Simulation summary

With DFT-HSE06, we obtain for a (100)-oriented Sr2Cu2CoO2S2 surface (I4/mmm, tetragonal) (7.6 Å film) a largest local magnetic moment (spin contribution) of 2.555 μ_B.
Calculations on Zr2AuC (P63/mmc) with DFT-PBEsol yield a density of states within about 0.4 eV of the Fermi energy of 0.692 states/eV per atom.
With DFT-HSE06, we obtain for the (100) surface of Cr3Rh4 (I4/mmm) (5.3 Å film) (remark: doubtful: it includes the strain energy of another functional's geometry) a surface energy γ of 2.4 J/m².
Calculations on a neutral Mn vacancy (V_Mn) in MnAu5Cu (P4/mmm, tetragonal) (28-atom cell, from the pure elements) with DFT-PBEsol yield a defect formation enthalpy ΔHf of 0.4 eV.
Calculations on ordered HfS1.2Se0.8 (C2/m, monoclinic) with r2SCAN+D3(BJ) yield an average interlayer distance d of 6.052 angstrom.
With DFT-HSE06, we obtain for a (10-10)-oriented Rb2AgCoCl6 surface (P-3m1, trigonal) (11.8 Å film) a calculated minimum direct band gap of 2.775 eV.
Calculations on the (11-20) surface of CdTiTeO6 (P312) (5.2 Å film) with DFT-r2SCAN yield a CBM depth below vacuum of 5.4 eV.
Calculations on a neutral Pt vacancy (V_Pt) in Fe3Pt (Pm-3n, cubic) (32-atom cell, Fe-rich) with DFT-PBEsol yield a defect formation enthalpy ΔHf of 2.9 eV.
Calculations on Mg3H4Si2O9 (P31m, trigonal) with HSE12 yield a calculated minimum direct band gap of 6.852 eV.
Calculations on a neutral Nb-on-Ge antisite (Nb_Ge) in NbGeAs (P4/nmm, tetragonal) (24-atom cell) with PBEsol+DMFT yield a maximum dynamically screened moment of a d shell in the paramagnetic state of 0.145 μ_B and a max. d-shell μ_inst of 1.751 μ_B.
With PBEsol+SOC, we obtain for NpOS (P4/nmm, tetragonal) a net magnetization of 0.9 μB/atom.
Calculations on Cd replacing vanadium (Cd_V) in Ca3VN3 (Cmcm, orthorhombic) (1 in 4) with DFT-HSE06 yield an a-axis lattice constant of 8.791 angstrom, a b lattice parameter of 10.35 angstrom, a length of lattice vector c of 4.976 angstrom, an average nearest-neighbor distance at the 3-coordinate dopant site of 2.191 angstrom and a ΔV/V (per-atom volumes) of 2.422 %.
With BEEF-vdW, we obtain for a neutral Pd vacancy (V_Pd) (site 2 of 2) in Pd2AgB (R3m, rhombohedral) (28-atom cell) a density of states within about 0.4 eV of the Fermi energy of 0.233 states/eV per atom.
Calculations on a (100)-oriented RuNi8 surface (I4/mmm, tetragonal) (11.2 Å film) with DFT-r2SCAN yield a density of states within about 0.2 eV of the Fermi energy of 0.925 states/eV per atom, a near-EF spin polarization of -52.96 % and a largest local magnetic moment (spin contribution) of 1.570 μ_B.
Calculations on a (110)-oriented LaYAgAl surface (F-43m, cubic) (10.4 Å film) with DFT-r2SCAN yield a mean distance to the closest neighbouring atom of 3.083 angstrom, a slab thickness d between the centres of the outermost atoms of 8.287 angstrom and a minimum interatomic distance of 3.042 angstrom.
Calculations on Ag replacing Au (Ag_Au) (5-fold site) in Sr2Au3Zn4Al (C222, orthorhombic) (1 in 9) with DFT-PBEsol yield a substitutional energy of 0.9 eV.
With MACE-MPA-0+D3(BJ) (machine-learned potential), we obtain for a (010)-oriented LuHOSe surface (P21/m, monoclinic) (7.8 Å film) a surface energy γ of 0.9 J/m².
Calculations on a sheet of Sn3Se2S4 (P-1) (2 layers) with SCAN yield a CBM depth below vacuum of 5.2 eV.
Calculations on a (110)-oriented Ca5Au4Ge surface (P4/mmm, tetragonal) (7.5 Å film) with DFT-PBEsol yield a work function φ of 3.0 eV.
Calculations on the (101) surface of MoCr8 (I4/mmm) (10.8 Å film) with DFT (LDA) yield a density of states within about 0.2 eV of the Fermi energy of 0.984 states/eV per atom.
Calculations on a neutral P vacancy (V_P) (site 2 of 7) in ordered In0.875Al0.125P0.875As0.125 (Pm, monoclinic) (32-atom cell, from the pure elements) with MACE-MPA-0 (machine-learned potential) yield a defect formation enthalpy ΔHf of 1.8 eV.
Calculations on the (010) surface of Pd4BiAs3 (Imm2) (6.0 Å film) with TM yield a calculated bandgap of 0.0 eV.
With DFT-r2SCAN, we obtain for YbCu4Cd (F-43m, cubic) an a-axis lattice constant of 7.131 angstrom. In the lab, it shows a = 7.131 Å (diffraction).
Calculations on a (001) surface slab of Mn2Zn5 (about 10 Å thick ({11-23} on the underlying hexagonal axes), with Fe for the outermost Mn) with DFT-HSE06 yield a net magnetization of 1.0 μB/atom.